At the DD-r²SCANH level, Ba3Nb2O9Sr (No. 164) shows a computed electronic band gap of 5.23 eV.

According to PBEsol, BFe (No. 62) (spins parallel) has a maximum site-projected spin moment of 1.165 Bohr magnetons, a N(E) within ~0.4 eV of E_F of 0.806 states/eV per atom and a near-E_F spin polarization of -67.07 %. As measured, BFe (Pnma) has an ordered moment of 1.1 μB (for Fe, 4 K, magnetisation).